{"compound": "AlB2-type yttrium diboride", "space_group": "P6/mmm", "method": "optB86b-vdW", "average volume per atom [Å^3/atom]": 12.0, "observed": "volume 12.12 Å³/atom (diffraction)"}
{"compound": "KBO2 (potassium metaborate)", "space_group": "R-3c", "method": "vdW-DF-cx", "average volume per atom [Å^3/atom]": 14.2, "observed": "volume 14.37 Å³/atom (diffraction)"}
{"compound": "rutile-type cobalt fluoride", "method": "optB88-vdW", "average volume per atom [Å^3/atom]": 11.8, "observed": "volume 11.69 Å³/atom (diffraction)"}
{"compound": "cubic strontium chloride", "method": "r2SCAN+rVV10", "average volume per atom [Å^3/atom]": 28.0, "observed": "volume 28.23 Å³/atom (diffraction)"}
{"compound": "fcc strontium", "method": "B3LYP", "average volume per atom [Å^3/atom]": 56.2, "observed": "volume 56.32 Å³/atom (diffraction)"}
{"compound": "rock-salt CrN", "space_group": "Fm-3m", "method": "MS2", "average volume per atom [Å^3/atom]": 8.8, "observed": "volume 8.92 Å³/atom (diffraction)"}
{"compound": "chiolite Al3F14Na5", "method": "r2SCAN-L", "average volume per atom [Å^3/atom]": 11.4, "observed": "volume 11.63 Å³/atom (diffraction)"}
{"compound": "B2 PtSc", "method": "r2SCAN0", "average volume per atom [Å^3/atom]": 17.6, "observed": "volume 17.45 Å³/atom (diffraction)"}
{"compound": "Mn3O8Ta2", "space_group": "I4_1/a", "method": "r2SCANh", "average volume per atom [Å^3/atom]": 11.9, "observed": "volume 11.81 Å³/atom (100 K, diffraction)"}
{"compound": "K2WO4 (dipotassium tungstate)", "space_group": "C2/m", "method": "PBE0", "average volume per atom [Å^3/atom]": 18.8, "observed": "volume 18.36 Å³/atom (diffraction)"}
{"compound": "Na3VB6O13", "space_group": "P212121", "method": "BEEF-vdW", "remark": "it relaxed far from the starting structure", "average volume per atom [Å^3/atom]": 11.2, "observed": "volume 10.77 Å³/atom (273 K, diffraction)"}
{"compound": "Cs2CuNbSe4", "space_group": "Fddd", "method": "BLYP", "average volume per atom [Å^3/atom]": 39.1, "observed": "volume 33.39 Å³/atom (293 K, diffraction)"}